{"formula": "Ag2PdSn", "sg": "Pmn21", "xc": "PET-OMat-S (machine-learned potential)", "volume [Å³/atom]": 18.2}
{"formula": "Al2AsP", "sg": "P-4m2", "case": "periodic 1/1 multilayer", "xc": "MACE-MPA-0 (machine-learned potential)", "volume [Å³/atom]": 21.9}
{"formula": "LaPd2GaSb", "sg": "P4/nmm", "case": "1 + 1 superlattice", "xc": "optB88-vdW", "volume [Å³/atom]": 21.9}
{"formula": "PbMgSe2", "sg": "P63mc", "xc": "r²SCAN", "volume [Å³/atom]": 32.0}
{"formula": "Sc2Ta2AuAg", "sg": "Cm", "xc": "SevenNet-0 (machine-learned potential)", "volume [Å³/atom]": 19.7}
{"formula": "TiSnO4", "sg": "Cmmm", "case": "periodic 1/1 multilayer", "xc": "LDA", "volume [Å³/atom]": 10.9}
{"formula": "In4Al2PNSb4", "sg": "P-4m2", "case": "periodic 1/1 multilayer", "xc": "PBEsol", "volume [Å³/atom]": 27.3}
{"formula": "ScInAlN3", "sg": "Cm", "xc": "PET-OMat-S (machine-learned potential)", "volume [Å³/atom]": 13.5}
{"formula": "BAlSbAs", "sg": "Pm", "case": "periodic 3/3 multilayer", "xc": "PET-OMat-S (machine-learned potential)", "volume [Å³/atom]": 21.3}
{"formula": "A-type Gd2O3", "measured": "Gd2O3 (Ia-3): volume = 15.80 Å³/atom (293 K, diffraction)", "xc": "MACE-MPA-0 (machine-learned potential)", "volume [Å³/atom]": 14.4}
{"formula": "AgPt", "sg": "P4/mmm", "case": "periodic 1/1 multilayer", "xc": "PW91", "volume [Å³/atom]": 16.6}
{"formula": "Ti2Sn", "sg": "P63/mmc", "measured": "volume = 17.81 Å³/atom (diffraction)", "xc": "PBEsol", "volume [Å³/atom]": 17.7}
{"formula": "Hf2SnSiO8", "sg": "I-4m2", "xc": "r²SCAN", "volume [Å³/atom]": 11.9}
{"formula": "TaWMo4", "sg": "Cmmm", "case": "periodic 1/1 multilayer", "xc": "PET-MAD-S 1.6 (machine-learned potential)", "volume [Å³/atom]": 16.1}
{"formula": "CdTiCSe", "sg": "Pmm2", "xc": "LDA", "volume [Å³/atom]": 18.8}
{"formula": "Tl2AlGaSe2Te2", "sg": "R3m", "case": "periodic 1/1 multilayer", "xc": "PBE+D3(BJ)", "volume [Å³/atom]": 29.7}